- WRu$_8$ (I4/mmm): DFT-LDA volume per atom 13.4 A^3/atom
- Cs2AuRhF6 (Fm-3m): LDA+U volume per atom 16.1 A^3/atom
- GaAl$_5$P$_5$As (P3m1), -3.6% (0001) biaxial strain: DFT (PBEsol) volume per atom 19.7 A^3/atom
- InBi (P4/mmm), 4 GPa: r2SCAN meta-GGA volume per atom 27.6 A^3/atom [measured: InBi (P4/nmm) at ambient pressure: volume = 29.88 Å³/atom (diffraction)]
- Pb3Cd2Sn3S8 (Cm): PET-OMAD-S (machine-learned potential) volume per atom 23.3 A^3/atom
- ordered Ba$_{0.25}$Sr$_{0.75}$ZrO$_3$ (P-42m), -0.5% (001) biaxial strain: DFT (PBEsol) volume per atom 13.8 A^3/atom
- LaSeCl (Pnma): HSE06 hybrid DFT volume per atom 25.1 A^3/atom
- ZrPd$_2$NiSi$_4$ (Pm), +0.75% (100) biaxial strain: DFT (PBEsol) volume per atom 14.6 A^3/atom
- Pd$_3$In (Pm-3m): r2SCAN-L volume per atom 16.4 A^3/atom
- Ta2GaC (P63/mmc), at 15 GPa: HSE06 hybrid DFT volume per atom 13.3 A^3/atom
- WZ InP, -1.6% (10-10) biaxial strain: PET-OMat-S (machine-learned potential) volume per atom 25.9 A^3/atom [measured: unstrained InP (F-43m): volume = 25.27 Å³/atom (diffraction)]
- Mo$_6$InSi (P4/mmm): MS0 volume per atom 15.6 A^3/atom